{"compound": "KCu3MnS4", "space_group": "P-43m", "method": "HSEsol", "max. atomic spin moment ms [μ_B]": 3.346}
{"compound": "rhombohedral Mn₃MgLi₂O₈", "space_group": "R-3m", "method": "PBEsol", "max. atomic spin moment ms [μ_B]": 2.739, "experiment": "Mn3MgLi2O8 (cation-ordered cubic spinel, P4332): ordered moment 3 μB (powder, for Mn, 1.8 K, SQUID magnetisation isotherm up to 7 T)"}
{"compound": "monoclinic MnHf₂Ag₂F₁₄", "space_group": "C2/m", "method": "r2SCAN", "max. atomic spin moment ms [μ_B]": 4.320}
{"compound": "NiCO3", "space_group": "R-3c", "system": "+2% uniaxial strain along [11-20], other dimensions held", "method": "PBEsol", "max. atomic spin moment ms [μ_B]": 1.518, "elastic strain energy [meV atom⁻¹]": 2.876, "stress along the uniaxial loading direction (positive for tension) [GPa]": 5.760, "experiment": "NiCO3 (R-3c): ordered moment 1.9 μB (for Ni, at 4.5 K, by neutron diffraction, on a powder)"}
{"compound": "orthorhombic Co₇P₅As₂", "space_group": "Cmc2₁", "method": "PBE", "max. atomic spin moment ms [μ_B]": 0.000}
{"compound": "orthorhombic VCaO₃", "method": "PBE+U", "max. atomic spin moment ms [μ_B]": 0.980}
{"compound": "cubic Zn₃Ni₂Ge", "space_group": "Fd-3m", "method": "PBE", "max. atomic spin moment ms [μ_B]": 0.000}
{"compound": "ScFeCl6", "system": "sheet, -1% biaxial strain in its plane", "method": "PBEsol", "max. atomic spin moment ms [μ_B]": 3.839, "elastic strain energy [meV atom⁻¹]": 1.265, "avg. in-plane σ2D (tension > 0) [N/m]": -0.349}
{"compound": "orthorhombic NiCuTlO₂", "space_group": "Pnma", "method": "PBE+U", "max. atomic spin moment ms [μ_B]": 1.360}
{"compound": "cubic SnPdEu₄", "space_group": "F-43m", "method": "PBE+U", "max. atomic spin moment ms [μ_B]": 6.840}
{"compound": "monoclinic MnHgS₂", "space_group": "Cm", "system": "-2.4% equibiaxial strain in (001), other strain components zero", "method": "RPBE", "max. atomic spin moment ms [μ_B]": 4.379}
{"compound": "GeCrTe₃", "system": "nanosheet, biaxially strained in plane by +4%", "method": "revPBE", "max. atomic spin moment ms [μ_B]": 3.642}
{"compound": "monoclinic Cr₂HfSr₃O₉", "space_group": "C2/m", "method": "r2SCAN", "max. atomic spin moment ms [μ_B]": 2.010}
{"compound": "monoclinic MnC₂O₆", "space_group": "P2₁/c", "method": "r2SCAN+D3(BJ)", "max. atomic spin moment ms [μ_B]": 2.999}
{"compound": "tetragonal FeNiLi₂O₄", "space_group": "I-4m2", "method": "PBE", "max. atomic spin moment ms [μ_B]": 2.984}
{"compound": "La4CuFeO8", "space_group": "Cmmm", "method": "PBE+U", "max. atomic spin moment ms [μ_B]": 4.140}
{"compound": "orthorhombic Cu₂SeSO₈", "space_group": "Amm2", "system": "-2% (001) biaxial strain", "method": "PBEsol", "max. atomic spin moment ms [μ_B]": 0.644, "elastic strain energy [meV atom⁻¹]": 4.732, "average in-plane normal stress (+ tensile, − compressive) [GPa]": -3.014}
{"compound": "orthorhombic Rh₂Eu₂LuSi₃", "space_group": "Cmcm", "method": "PBE+U", "max. atomic spin moment ms [μ_B]": 6.710}
{"compound": "Mn2P2S3Se3", "space_group": "Cm", "system": "-1% biaxial strain in the (001) plane", "method": "LDA", "max. atomic spin moment ms [μ_B]": 4.397, "elastic strain energy [meV atom⁻¹]": 1.705, "average in-plane normal stress (+ tensile, − compressive) [GPa]": -1.381, "experiment": "unstrained MnPS1.5Se1.5 (alloy, layered rhombohedral, MnPSe3 type, R-3): ordered moment 4.37 μB (for Mn, 15 K, neutron magnetic PDF)"}
{"compound": "BaEuNi4P4", "space_group": "C2/m", "system": "+2.4% biaxial strain in the (100) plane", "method": "PBEsol", "max. atomic spin moment ms [μ_B]": 6.481, "elastic strain energy [meV atom⁻¹]": 5.981, "average in-plane normal stress (+ tensile, − compressive) [GPa]": 2.475}
{"compound": "tetragonal TaFeO₄", "space_group": "I4₁md", "method": "r2SCAN", "max. atomic spin moment ms [μ_B]": 4.110, "experiment": "TaFeO4 (P42/mnm): ordered moment 2.96 μB (for Fe, 77 K)"}
{"compound": "Hf3Ni7C2", "space_group": "P63/mmc", "method": "PBE", "max. atomic spin moment ms [μ_B]": 0.000}
{"compound": "rhombohedral MnCaC₂O₆", "space_group": "R-3", "system": "fixed CaMgC₂O₆ cell", "method": "B3LYP", "max. atomic spin moment ms [μ_B]": 4.554}
{"compound": "tetragonal Ni₁₁CoO₁₆", "space_group": "P-4m2", "method": "r2SCAN", "max. atomic spin moment ms [μ_B]": 2.870}
{"compound": "rutile-type VF₂", "system": "+1% equibiaxial strain in (001), other strain components zero", "method": "PBEsol", "max. atomic spin moment ms [μ_B]": 2.690, "elastic strain energy [meV atom⁻¹]": 1.018, "average in-plane normal stress (+ tensile, − compressive) [GPa]": 2.164}
{"compound": "monoclinic Li₃SbNi₂O₆", "space_group": "C2/m", "method": "PBE+U", "max. atomic spin moment ms [μ_B]": 1.770, "experiment": "ordered moment 1.62 μB (for Ni, at a low temperature, by neutron diffraction, on a powder)"}
{"compound": "rhombohedral FeBiO₃", "space_group": "R3c", "system": "+1.5% (0001) biaxial strain", "method": "r2SCAN", "max. atomic spin moment ms [μ_B]": 3.950, "experiment": "unstrained FeBiO3 (R3c): ordered moment 3.75 μB (for Fe)"}
{"compound": "monoclinic MnSbS₂Br", "space_group": "C2/m", "system": "ferromagnetically ordered", "method": "HSE06", "max. atomic spin moment ms [μ_B]": 4.501}
{"compound": "α-MoCl3", "space_group": "C2/m", "method": "LDA", "max. atomic spin moment ms [μ_B]": 1.529}
{"compound": "CaMnAsBi", "space_group": "I4/mmm", "system": "+1.5% biaxial strain in the (001) plane", "method": "PBE", "max. atomic spin moment ms [μ_B]": 3.578, "elastic strain energy [meV atom⁻¹]": 3.708, "average in-plane normal stress (+ tensile, − compressive) [GPa]": 1.659}
{"compound": "pyrophanite (TiMnO₃)", "system": "-3% (0001) biaxial strain", "method": "AM05", "max. atomic spin moment ms [μ_B]": 4.157, "experiment": "unstrained TiMnO3 (R-3): ordered moment 4.6 μB (for Mn, neutron diffraction)"}
{"compound": "hexagonal Mn₂Cu₃Sb₄", "space_group": "P6₃/mmc", "method": "PBE", "max. atomic spin moment ms [μ_B]": 2.850}